Calculated properties

[DFT-r2SCAN] monoclinic Na3ScB2O6 (space group P2_1/c): shear modulus = 37.3 GPa, Young's modulus = 96.9 GPa, Poisson ratio = 0.30, density = 2.91 g/cm³, hydrostatic bulk modulus = 62.6 GPa, universal anisotropy index = 6.1
[DFT-r2SCAN] β-K2SO4-type thallium selenate: shear modulus = 7.3 GPa, Young's modulus = 19.9 GPa, Poisson ratio = 0.36, density = 6.92 g/cm³, hydrostatic bulk modulus = 23.6 GPa, universal anisotropy index = 0.57; vs experimental value: density 6.875 g/cm³
[DFT-r2SCAN] cubic Ni4Ca3Ge4 (space group I-43m): shear modulus = 44.0 GPa, Young's modulus = 114 GPa, Poisson ratio = 0.30, density = 5.53 g/cm³, hydrostatic bulk modulus = 95.7 GPa, universal anisotropy index = 0.03
[DFT-r2SCAN] tetragonal Bi2Ni4ZrHf2Sb2 (space group I-42m): shear modulus = 64.8 GPa, Young's modulus = 163 GPa, Poisson ratio = 0.26, density = 9.87 g/cm³, hydrostatic bulk modulus = 113 GPa, universal anisotropy index = 0.03
[r2SCAN+rVV10] rhombohedral Ca3Te2 (space group R-3m): shear modulus = 15.9 GPa, Young's modulus = 40.8 GPa, Poisson ratio = 0.28, density = 3.48 g/cm³, hydrostatic bulk modulus = 30.8 GPa, universal anisotropy index = 1.1
[r2SCAN+rVV10] monoclinic Pd2GeO6 (space group C2/m): shear modulus = 53.7 GPa, Young's modulus = 134 GPa, Poisson ratio = 0.24, density = 6.31 g/cm³, hydrostatic bulk modulus = 50.5 GPa, universal anisotropy index = 8.8
[DFT-r2SCAN] monoclinic potassium tetrafluoroscandate (space group C2/m): shear modulus = 21.2 GPa, Young's modulus = 53.7 GPa, Poisson ratio = 0.27, density = 2.65 g/cm³, hydrostatic bulk modulus = 32.7 GPa, universal anisotropy index = 1.9
[DFT-r2SCAN] monoclinic Zn2AuAg2Cu2 (space group C2/m): shear modulus = 33.6 GPa, Young's modulus = 92.4 GPa, Poisson ratio = 0.38, density = 10.8 g/cm³, hydrostatic bulk modulus = 123 GPa, universal anisotropy index = 2.2
[DFT-r2SCAN] Ca5Ga2Al (space group I4/mcm): shear modulus = 20.0 GPa, Young's modulus = 49.8 GPa, Poisson ratio = 0.25, density = 2.55 g/cm³, hydrostatic bulk modulus = 32.5 GPa, universal anisotropy index = 1.1
[DFT-r2SCAN] tetragonal Al5Ni2Sc (space group I4/mmm): shear modulus = 82.1 GPa, Young's modulus = 199 GPa, Poisson ratio = 0.21, density = 4.25 g/cm³, hydrostatic bulk modulus = 116 GPa, universal anisotropy index = 0.14
[DFT-r2SCAN] monoclinic bismuth indate (space group C2/c): shear modulus = 44.6 GPa, Young's modulus = 114 GPa, Poisson ratio = 0.28, density = 8.43 g/cm³, hydrostatic bulk modulus = 81.8 GPa, universal anisotropy index = 0.33
[DFT-r2SCAN] rhombohedral Ir2K3O6 (space group R-3): shear modulus = 24.1 GPa, Young's modulus = 63.8 GPa, Poisson ratio = 0.32, density = 5.55 g/cm³, hydrostatic bulk modulus = 55.1 GPa, universal anisotropy index = 3.1
[r2SCAN+rVV10] tetragonal Ca2Ba2P2O (space group I4/mmm): shear modulus = 35.7 GPa, Young's modulus = 87.9 GPa, Poisson ratio = 0.23, density = 4.04 g/cm³, hydrostatic bulk modulus = 54.1 GPa, universal anisotropy index = 0.57
[DFT-r2SCAN] monoclinic LaBS3 (space group P2_1/m): shear modulus = 16.4 GPa, Young's modulus = 44.0 GPa, Poisson ratio = 0.34, density = 3.71 g/cm³, hydrostatic bulk modulus = 41.8 GPa, universal anisotropy index = 5.6
[DFT-r2SCAN] monoclinic copper pyrovanadate (space group C2/m): shear modulus = 27.5 GPa, Young's modulus = 69.2 GPa, Poisson ratio = 0.26, density = 3.89 g/cm³, hydrostatic bulk modulus = 23.3 GPa, universal anisotropy index = 8.4; vs experimental value: Cu2V2O7 (β (ziesite), C2/c): density 3.86 g/cm³ (measured specific gravity, synthetic); Cu2V2O7 (C2/c): bulk modulus 53.9 GPa (single crystal, single-crystal X-ray diffraction in helium)
[DFT-r2SCAN] Al2SiSe (space group I-42d): shear modulus = 35.9 GPa, Young's modulus = 91.0 GPa, Poisson ratio = 0.27, density = 2.85 g/cm³, hydrostatic bulk modulus = 65.5 GPa, universal anisotropy index = 0.51
[DFT-r2SCAN] MnRh4Ga3 (space group R-3m): shear modulus = 94.1 GPa, Young's modulus = 245 GPa, Poisson ratio = 0.30, density = 10.3 g/cm³, hydrostatic bulk modulus = 205 GPa, universal anisotropy index = 0.05
[DFT-r2SCAN] monoclinic BaGeV2O8 (space group C2/m): shear modulus = 36.4 GPa, Young's modulus = 90.9 GPa, Poisson ratio = 0.25, density = 4.15 g/cm³, hydrostatic bulk modulus = 50.0 GPa, universal anisotropy index = 1.2
[DFT-r2SCAN] orthorhombic Ga6MgCa5 (space group Immm): shear modulus = 27.2 GPa, Young's modulus = 67.6 GPa, Poisson ratio = 0.24, density = 3.84 g/cm³, hydrostatic bulk modulus = 43.6 GPa, universal anisotropy index = 1.4
[DFT-r2SCAN] tetragonal tricopper silicide (space group I4/mmm): shear modulus = 64.7 GPa, Young's modulus = 171 GPa, Poisson ratio = 0.32, density = 7.82 g/cm³, hydrostatic bulk modulus = 162 GPa, universal anisotropy index = 0.57
[r2SCAN+rVV10] orthorhombic BiAuK2 (space group Cmcm): shear modulus = 8.3 GPa, Young's modulus = 21.6 GPa, Poisson ratio = 0.31, density = 5.87 g/cm³, hydrostatic bulk modulus = 17.6 GPa, universal anisotropy index = 2.3
[DFT-r2SCAN] orthorhombic NiMnP2 (space group Pmc2_1): shear modulus = 98.2 GPa, Young's modulus = 218 GPa, Poisson ratio = 0.11, density = 6.02 g/cm³, hydrostatic bulk modulus = 88.5 GPa, universal anisotropy index = 0.27
[r2SCAN+rVV10] Ca3As2 (space group P-3m1): shear modulus = 19.7 GPa, Young's modulus = 50.6 GPa, Poisson ratio = 0.29, density = 3.21 g/cm³, hydrostatic bulk modulus = 34.5 GPa, universal anisotropy index = 3.6; vs experimental value: Ca3As2 (phase not stated): density 3.031 g/cm³ (298 K)
[DFT-r2SCAN] rhombohedral titanium nitride (space group R3m): shear modulus = 196 GPa, Young's modulus = 480 GPa, Poisson ratio = 0.22, density = 5.35 g/cm³, hydrostatic bulk modulus = 288 GPa, universal anisotropy index = 0.17; vs experimental value: TiN (Fm-3m): shear modulus 173 GPa (Brillouin scattering), Young's modulus 440 GPa, Poisson's ratio 0.22, bulk modulus 270 GPa (polycrystal, 298 K); TiN (NaCl type, Fm-3m): density 5.44 g/cm³
[r2SCAN+U] triclinic NiTe4O12 (space group P1): shear modulus = 75.0 GPa, Young's modulus = 182 GPa, Poisson ratio = 0.21, density = 6.06 g/cm³, hydrostatic bulk modulus = 103 GPa, universal anisotropy index = 1.1
[DFT-r2SCAN] tetragonal ordered TiMnCoGe0.5Si0.5 (space group P-4m2): shear modulus = 144 GPa, Young's modulus = 357 GPa, Poisson ratio = 0.24, density = 7.52 g/cm³, hydrostatic bulk modulus = 230 GPa, universal anisotropy index = 0.00
[r2SCAN+rVV10] La4BiPS2 (space group P2/m): shear modulus = 41.1 GPa, Young's modulus = 104 GPa, Poisson ratio = 0.26, density = 6.25 g/cm³, hydrostatic bulk modulus = 73.2 GPa, universal anisotropy index = 1.4
[r2SCAN+rVV10] monoclinic C16H8Ag2F6N2O4 (space group C2/c): shear modulus = 6.0 GPa, Young's modulus = 16.2 GPa, Poisson ratio = 0.35, density = 2.53 g/cm³, hydrostatic bulk modulus = 16.8 GPa, universal anisotropy index = 2.0
[DFT-r2SCAN] Rh4AuAl5 (space group P4/mmm): shear modulus = 89.2 GPa, Young's modulus = 232 GPa, Poisson ratio = 0.30, density = 8.96 g/cm³, hydrostatic bulk modulus = 194 GPa, universal anisotropy index = 0.12
[DFT-r2SCAN] PdPtAgZn (space group P4mm): shear modulus = 49.6 GPa, Young's modulus = 135 GPa, Poisson ratio = 0.36, density = 13.1 g/cm³, hydrostatic bulk modulus = 162 GPa, universal anisotropy index = 1.8
[r2SCAN+rVV10] monoclinic RhCuTe4 (space group P2/m): shear modulus = 28.7 GPa, Young's modulus = 70.1 GPa, Poisson ratio = 0.22, density = 7.54 g/cm³, hydrostatic bulk modulus = 38.6 GPa, universal anisotropy index = 0.67
[DFT-r2SCAN] Ca4NiGa3 (space group Pmm2): shear modulus = 20.7 GPa, Young's modulus = 52.8 GPa, Poisson ratio = 0.28, density = 3.53 g/cm³, hydrostatic bulk modulus = 38.1 GPa, universal anisotropy index = 1.5